Simulation summary

| Compound | Symmetry | Case | Functional | Result | measured |
|---|---|---|---|---|---|
| Ni4Ca3Si4 | Immm | - | DFT (PBEsol) | atomic volume 16.8 Å³/atom | - |
| D022 NbPd3 | I4/mmm | - | r2SCAN, quasi-harmonic to first order | mean linear thermal expansion coefficient at 300 K from r2SCAN 9.8 ppm/°C; r2SCAN average linear TEC in the range 300–1000 K 10.2 ppm/°C; r2SCAN-calculated mean Grüneisen constant at 300 K 2.40; isochoric temperature derivative of pressure at 300 K from r2SCAN 6.29 MPa/K | - |
| FeYSbO6 | C2 | - | hybrid DFT (HSE06) | calculated smallest valence-to-conduction band separation at the same k-point 2.28 eV | - |
| Ni7Ti6 | I4/mmm | wavelength: 633, thickness: 10 | r2SCAN, from the optical spectrum | ωp,intra 2.41 eV | - |
| Ga4Fe3 | C2/m | - | DFT (r2SCAN) | calculated band gap Eg 0.00 eV | band gap 0 eV (a metal, no gap) |
| Al2MgSe4 | R-3m | - | r2SCAN+rVV10 | mass per unit volume 3.90 g/cm3; decomposition energy ΔEd (compound minus competing phases) 23 meV atom⁻¹; cohesive energy of the solid 4.00 eV/atom | - |
| BeCd3Se4 | I-42m | - | r2SCAN, at 300 K with vibrations | equilibrium volume at 300 K (r2SCAN + phonons) 25.54 Å³/atom | - |
| PtLaSi2 | Cmcm | - | DFT (r2SCAN) | mass per unit volume 8.23 g/cm3; decomposition energy ΔEd (compound minus competing phases) -23 meV atom⁻¹; cohesive energy of the solid 5.84 eV/atom; N(EF) 0.33 per eV per atom | - |
| Hf4N3 | R-3m | spin-orbit: if heavy | the bands' velocities (r2SCAN, with PBEsol's spin-orbit correction) | r2SCAN plasma frequency 4.18 eV | - |
| Fe4CoB2P | I4/mcm | - | DFT (r2SCAN) | formation enthalpy -0.26 eV/atom | - |
| GaHf3C | Cmcm | - | DFT (r2SCAN) | mass per unit volume 12.09 g/cm3; decomposition energy ΔEd (compound minus competing phases) -32 meV atom⁻¹; cohesive energy of the solid 6.68 eV/atom; N(EF) 0.47 per eV per atom | - |
| ScZrOs2 | Fm-3m | (331) surface | DFT (r2SCAN) | surface formation energy 2.72 J/m² | - |
| SbO3H | P2_1/c | - | hybrid DFT (HSE06) | calculated smallest valence-to-conduction band separation at the same k-point 3.91 eV; bandgap calculated with spin–orbit coupling (SOC) 3.92 eV | - |
| Zr3Os | I-42m | (001) surface | DFT (r2SCAN) | electron work function 3.29 eV | - |
| Co2Te3O8 | C2/c | - | r2SCAN+U | mass per unit volume 5.46 g/cm3; decomposition energy ΔEd (compound minus competing phases) -25 meV atom⁻¹ | - |
| Bi3Sn2Cd2P | C2 | temperature: 300 | Boltzmann equation in PET-MAD, on a structure that the potential relaxed and DFT didn't | average fractional linewidth Γ/ω at T = 300 K from the phonon BTE with an ML potential 1.88 %; relative coherence contribution to the lattice thermal conductivity at 300 K (BTE, machine-learned potential) 2.48 %; 4-phonon scattering normalised by total scattering for heat-transporting modes at 300 K (phonon Boltzmann equation, MLFF) 16.6 %; κ-weighted median phonon MFP (MLIP, BTE, 300 K) 48.4 nm | - |
| AlAgCs2Cl6 | Fm-3m | (111) facet | DFT (r2SCAN) | surface formation energy 0.22 J/m² | - |
| Sc4Ba3O9 | R-3m | - | PBE0 | formation enthalpy -3.38 eV/atom | - |
| LiSrMgSiN3 | C2/m | - | DFT (r2SCAN) | κph,a (300 K, r2SCAN BTE) 8.16 W/m-K; κ_lat,b (300 K, BTE, r2SCAN) 6.26 W/m-K; c-axis κ_lat at 300 K from first-principles Boltzmann transport (r²SCAN) 7.09 W/m-K; cutoff MFP giving half of the total lattice thermal conductivity at 300 K by the BTE with the r2SCAN meta-GGA 38.3 nm; direction-averaged phonon thermal conductivity of the isotopically pure crystal at 300 K from the Boltzmann transport equation with r2SCAN 7.30 W/m-K; four-phonon scattering fraction for heat-carrying modes at 300 K from the Boltzmann transport equation with r2SCAN 5.1 % | - |
| barium indium oxide (Ba2In2O5) | Pbca | - | DFT (r2SCAN) | formation enthalpy -2.25 eV/atom | - |
| YAgO2 | P63/mmc | - | DFT (r2SCAN) | atomic volume 16.5 Å³/atom | - |
| Pb2GeTeSe2 | P3m1 | (11-20) facet | r2SCAN+rVV10 | surface formation energy 0.48 J/m² | - |
| stannite-type SnFeAg2S4 | - | - | hybrid DFT (HSE06) | calculated band gap Eg 1.71 eV | - |
| Al2YSi2 | P-3m1 | - | DFT (r2SCAN) | electron–phonon coupling constant times mean square phonon energy (r2SCAN, including any spin–orbit correction) 225 meV²; logarithmic average phonon frequency ω_log in r2SCAN, including any spin-orbit correction 21.3 meV | - |